First-principles data

## La3Au2Sn4 [C2/m]
PBEsol results
bulk modulus K: 68 GPa

## coesite (SiO2) [C2/c], +2% biaxial strain in the (100) plane
r2SCAN results
calculated E_g^dir: 6.372 eV
experiment: unstrained SiO2 (P42/mnm): optical gap 8.75 eV (single crystal, 290 K, optical absorption threshold)

## ordered LaTa₀.₅Nb₀.₅O₄ [No. 3], [100], [010] shear strain component = +1.5%
HSE06 results
mean distance to the closest neighbouring atom: 1.993 Å
minimum first-shell distance around Nb: 1.839 Å
largest Nb–ligand distance in the first coordination shell: 2.259 Å

## TaTiNb₁₆ [No. 12]
PBEsol results
volume: 17.4 A^3/atom